Comparing methods with experiment: lattice constant a

Ba2Cu2CoO2S2 (I4/mmm)
- calculated, r²SCAN: 4.004 Å
- calculated, PBEsol: 3.851 Å
- expt.: 4.064 Å (298 K, time-of-flight neutron powder diffraction)

CsCrCl3 (P63/mmc)
- calculated, PBEsol: 7.124 Å
- expt.: 7.257 Å (α, single crystal, X-ray diffraction)

K6ZnS4 (P63mc)
- calculated, r²SCAN: 9.79 Å
- calculated, PBEsol: 9.679 Å
- expt.: 9.779 Å (powder X-ray diffraction)

layered perovskite Li2La2Ti3O10
- calculated, PBEsol: 3.836 Å
- expt.: 3.83 Å (powder X-ray diffraction)

CoSe (P4/nmm)
- calculated, PBE+D3(BJ): 3.581 Å
- expt.: 3.717 Å (298 K, powder X-ray diffraction)
- expt.: 3.716 Å (3 K, neutron powder diffraction)

ThRu3B2 (P6/mmm)
- calculated, r²SCAN: 5.516 Å
- expt.: 5.528 Å (hexagonal CeCo3B2 type)
- expt.: 5.526 Å (hexagonal CeCo3B2 type)

SrFeO2 (P4/mmm)
- calculated, PBEsol: 3.842 Å
- expt.: 3.991 Å (295 K, synchrotron powder X-ray diffraction)
- expt.: 3.991 Å (diffraction)

LaMn4Al8 (I4/mmm)
- calculated, PBEsol: 8.839 Å
- calculated, PBE: 8.981 Å
- expt.: 9.02 Å (ThMn12 type)